First-principles data

CaMg3La2 (P4/mmm) by PBEsol+SOC -> density of states within about 0.2 eV of the Fermi level 0.950 states/eV per atom
AuAgCl6 (P312) by SevenNet-0 (machine-learned potential) -> volume 25.5 Å³ per atom
CsKBe2Br6 (Cm), +0.75% biaxial strain in the (100) plane by HSE06+BSE -> binding energy of the lowest direct exciton 0.707 eV, energy of the lowest bright exciton 5.022 eV, refractive index at 589 nm with excitons 1.855
Mg2CdHgTe4 (P3m1), +1% equibiaxial strain in (0001) by DFT (r2SCAN) -> volume 35.0 Å³ per atom
Sn4GeSi3 (R3m), +4.5% shear strain between [1-100] and [0001] by DFT-PBEsol (remark: doubtful) -> density of states within about 0.2 eV of the Fermi level 0.227 states/eV per atom
alpha-tin, uniaxial [001] strain of +1.6% by DFT (r2SCAN) -> density 5.533 g/cm³, mean distance to the nearest neighbour 2.850 Å, shortest distance from Sn to its first shell of neighbours 2.850 Å, longest distance from Sn to its first shell of neighbours 2.850 Å, mean transverse strain -0.504 % [measured: unstrained Sn (α, Fd-3m): density = 5769 kg/m³ (293 K)]
GaAsO3 (R3m) by DFT-PBEsol -> calculated band gap 2.62 eV
Nb2W2CN3 (Pm) by DFT (r2SCAN) -> lattice constant a 5.706 Å, lattice constant b 2.923 Å, lattice constant c 5.817 Å, density 11.92 g/cm³, mean distance to the nearest neighbour 2.181 Å, β of the conventional cell 119.3 °
In5Al3N8 (Cm) by hybrid DFT (HSE06) -> calculated band gap 1.56 eV
YWN3 (R3c), at 10 GPa by rSCAN -> calculated band gap 1.63 eV
Ta2WCo (Fm-3m) by rSCAN -> net magnetic moment 0.27 μB per atom
In3AlAs4 (R3m) by DFT (r2SCAN) -> formation energy -0.43 eV per atom
BaRhCu2 (R3m) by PET-MAD-S 1.6 (machine-learned potential) -> bulk modulus 65 GPa
CuAgSn2N2O2 (Pm), on the lattice of CuAgGe2N2O2 by MACE-MPA-0 (machine-learned potential) (remark: without LO-TO splitting) -> highest zone-center phonon frequency 746 cm⁻¹
Y2RuCo3 (R-3m) by hybrid DFT (HSE06) -> lowest optical phonon at the zone centre (negative if imaginary) 126.0 cm⁻¹
gadolinium niobate (GdNbO4) (I41/amd), same cell size and shape as GdVO4 by hybrid DFT (HSE06) -> lowest optical phonon at the zone centre (negative if imaginary) -75.40 cm⁻¹
epsilon-Au3In, +1.5% equibiaxial strain in (001) by DFT-PBEsol -> volume 18.1 Å³ per atom [measured: unstrained Au3In (Pmmn): volume = 17.98 Å³/atom (diffraction)]
HgZn2S2Te (Imm2) by BEEF-vdW -> formation energy -0.47 eV per atom
ScInSe2 (R-3m) by DFT-PBEsol -> bulk modulus 47 GPa
Ti3WN2 (Imma) by DFT (r2SCAN) -> calculated band gap 0.00 eV
LiLa2NbO6 (P21/c) by DFT-PBEsol -> lowest optical phonon at the zone centre (negative if imaginary) 68.95 cm⁻¹
K2TeBr4I2 (I4/m), -3% equibiaxial strain in (001) by DFT-PBEsol -> volume 34.3 Å³ per atom
W3Ir (Pm-3n) by DFT (r2SCAN) (remark: doubtful) -> lowest optical phonon at the zone centre (negative if imaginary) 86.61 cm⁻¹
CsCoS2 (Immm) by DFT (r2SCAN) (remark: without LO-TO splitting) -> highest zone-center phonon frequency 395 cm⁻¹